{"formula": "hexagonal LaPt3Al2", "sg": "No. 191", "xc": "optB88-vdW", "E_f [eV atom⁻¹]": -1.14}
{"formula": "Sn2SSe", "sg": "C2/m", "xc": "DFT-r2SCAN", "theoretical density [g/cm3]": 5.594, "mean nearest-neighbor separation [Å]": 2.930, "lattice constant a [Å]": 13.88, "unit-cell edge length b [Å]": 4.184, "c [Å]": 7.228, "β (conventional cell) [deg]": 99.85}
{"formula": "rhombohedral BaAuZn2", "sg": "No. 166", "xc": "MACE-MPA-0 (machine-learned potential)", "bulk modulus B_0 [GPa]": 39}
{"formula": "CaMgVI6", "sg": "P312", "xc": "r²SCAN+D3(BJ)", "highest phonon frequency at q = 0 for the cell used in the calculation [cm⁻¹]": 229.0, "maximum spin magnetic moment on a single atom [μB]": 2.789, "enthalpy of mixing ΔH_mix from the P-31m end members Mg2VI6 and Ca2VI6 [meV/atom]": 4.916}
{"formula": "rhombohedral Ti3S3Se2Te", "sg": "No. 146", "case": "constrained to the Hf3S3Se2Te lattice", "xc": "rVV10", "remark": "without LO-TO splitting", "highest optical phonon frequency at Γ [cm⁻¹]": 287}
{"formula": "trigonal AsSeCl", "sg": "No. 156", "case": "ε_biax = +1.5% in the (0001) plane", "xc": "revM11", "calculated band gap [eV]": 5.83}
{"formula": "InN", "sg": "F-43m", "case": "-0.8% biaxial strain in the (001) plane", "xc": "GFN1-xTB (tight binding)", "remark": "without LO-TO splitting", "highest optical phonon frequency at Γ [cm⁻¹]": 428, "measured": "InN (F-43m): highest zone-centre phonon 457 cm⁻¹ (film, Raman scattering)"}
{"formula": "cubic CdLa3O", "sg": "No. 221", "case": "ε_[110] = +1%, uniaxial", "xc": "DFT-PBEsol", "cell volume per atom [Å³ per atom]": 25.2}
{"formula": "monoclinic Cu2HgSiSSe3", "sg": "No. 8", "xc": "DFT-r2SCAN", "mean bond length at the Se site for 4-fold coordination [Å]": 2.457}
{"formula": "tetragonal Zr2NiSi2", "sg": "No. 127", "xc": "DFT-PBEsol", "C33 [GPa]": 248.6, "C44 [GPa]": 130.2, "Voigt-Reuss-Hill Poisson ratio ν_VRH": 0.265, "polycrystalline longitudinal sound velocity [km s⁻¹]": 6.709, "isotropic aggregate V_S [km s⁻¹]": 3.793, "Debye temperature from elastic constants [K]": 500.9}
{"formula": "orthorhombic InAl2As3", "sg": "No. 44", "xc": "DFT-r2SCAN", "lattice constant a [Å]": 4.107, "unit-cell edge length b [Å]": 12.32, "c [Å]": 5.819, "theoretical density [g/cm3]": 4.438, "mean nearest-neighbor separation [Å]": 2.480, "shortest bond length from As to its first coordination sphere [Å]": 2.450}
{"formula": "monoclinic CoBa2I6", "sg": "No. 12", "xc": "DFT (LDA)", "magnetic moment [μ_B/atom]": 0.33}
{"formula": "cubic ordered Sc0.75In0.25N", "sg": "No. 221", "case": "pressurized to 7.5 GPa", "xc": "HSE12s", "calculated direct gap E_g,dir [eV]": 1.933}
{"formula": "tetragonal HfGaSe", "sg": "No. 129", "xc": "MACE-MPA-0 (machine-learned potential)", "E_f [eV atom⁻¹]": -0.86}
{"formula": "orthorhombic iron dinitride", "sg": "No. 58", "xc": "DFT-r2SCAN", "remark": "doubtful: it relaxed to a cell whose proportions differ from the given one's by over 8%", "cell volume per atom [Å³ per atom]": 8.1}
{"formula": "cubic HfMnCoRh", "sg": "No. 216", "xc": "PET-OMat-S (machine-learned potential)", "polycrystalline longitudinal sound velocity [km s⁻¹]": 4.634, "isotropic aggregate V_S [km s⁻¹]": 2.433, "Debye temperature from elastic constants [K]": 329.3}
{"formula": "tetragonal Ba2MgSe2Cl2", "sg": "No. 139", "xc": "DFT-HSE06", "calculated band gap [eV]": 3.02}
{"formula": "monoclinic LaGaSe2", "sg": "No. 4", "case": "ε_biax = +1% in the (001) plane", "xc": "DFT (LDA)", "elastic strain energy [meV/atom]": 1.808, "avg. in-plane stress (+ = tension) [GPa]": 1.297}
{"formula": "tetragonal Rh2NiCu4", "sg": "No. 139", "xc": "DFT-r2SCAN", "magnetic moment [μ_B/atom]": 0.21}
{"formula": "GeNb2GaSb2", "sg": "P-4m2", "xc": "DFT-HSE06", "cell volume per atom [Å³ per atom]": 18.8}
{"formula": "orthorhombic K2PtAs2", "sg": "No. 63", "xc": "r²SCAN+SOC", "cell volume per atom [Å³ per atom]": 28.1}
{"formula": "hexagonal Sc3CoAl3Si2", "sg": "No. 189", "xc": "optB88-vdW", "cell volume per atom [Å³ per atom]": 16.5}
{"formula": "cubic Ti3Ag", "sg": "No. 223", "case": "ε_biax = -2% in the (001) plane", "xc": "OFR2", "DOS within ~0.2 eV of E_F [states/eV per atom]": 1.125, "elastic strain energy [meV/atom]": 12.07, "avg. in-plane stress (+ = tension) [GPa]": -5.666}
{"formula": "monoclinic Ba3MoO6", "sg": "No. 12", "case": "ε_biax = -0.75% in the (001) plane", "xc": "DFT-PBEsol", "elastic strain energy [meV/atom]": 0.614, "avg. in-plane stress (+ = tension) [GPa]": -0.801}
{"formula": "tetragonal AuCu2PS4", "sg": "No. 121", "xc": "DFT-PBEsol", "remark": "without LO-TO splitting", "highest optical phonon frequency at Γ [cm⁻¹]": 457}
{"formula": "rhombohedral Ca2LaTaO6", "sg": "No. 148", "case": "ε_biax = +1.6% in the (0001) plane", "xc": "MACE-MPA-0 (machine-learned potential)", "elastic strain energy [meV/atom]": 6.506, "avg. in-plane stress (+ = tension) [GPa]": 4.286}
{"formula": "orthorhombic TiGaSi", "sg": "No. 63", "xc": "PET-OMAD-S (machine-learned potential)", "lowest zone-center optical phonon frequency (negative if imaginary) [cm⁻¹]": 108.2}
{"formula": "In3AlAs4", "sg": "P3m1", "case": "+1.5% biaxial strain in the (0001) plane", "xc": "DFT-r2SCAN", "elastic strain energy [meV/atom]": 4.932, "avg. in-plane stress (+ = tension) [GPa]": 1.903}
{"formula": "Ag3Co3SeS5", "sg": "Cm", "xc": "DFT-HSE06", "calculated band gap [eV]": 1.13}
{"formula": "hexagonal ordered CaCuP0.5As0.5", "sg": "No. 187", "case": "ε_[1-100] = +1.6%, uniaxial", "xc": "DFT-PBEsol", "cell volume per atom [Å³ per atom]": 18.7}
{"formula": "tetragonal Mg3BeN2O", "sg": "No. 123", "xc": "DFT-PBEsol", "C33 [GPa]": 321.6, "C44 [GPa]": 42.91, "Voigt-Reuss-Hill Poisson ratio ν_VRH": 0.268, "polycrystalline longitudinal sound velocity [km s⁻¹]": 8.819, "isotropic aggregate V_S [km s⁻¹]": 4.963, "Debye temperature from elastic constants [K]": 756.8}
{"formula": "rhombohedral Ba2NCl", "sg": "No. 166", "xc": "DD-RSH-CAM", "calculated direct gap E_g,dir [eV]": 2.593}